DFT results

Crystal  Space group  Method  Volume [Å³/atom]  experiment
K2MgH4  I4/mmm  r2SCAN  15.5  volume 15.82 Å³/atom (diffraction)
Zn₂Mo₃O₈  P6₃mc, #186  r2SCAN+U  11.0  volume 11.03 Å³/atom (293 K, diffraction)
Mn₁₁Ge₈  Pnma, #62  r2SCAN  14.1  -
alpha-As2Te3  C2/m  r2SCAN+D4  29.6  volume 28.47 Å³/atom (diffraction)
Gd₃Ag₄Cd₂  Amm2, #38  r2SCAN  23.0  -
Sc₃Rh₂Si₃  Cmcm, #63  r2SCAN  16.7  -
Tl₂NiMn₂O₆  R3̄, #148  HSE06  18.0  -
NaGdTiO₄  Pbcm, #57  r2SCAN+U  12.7  -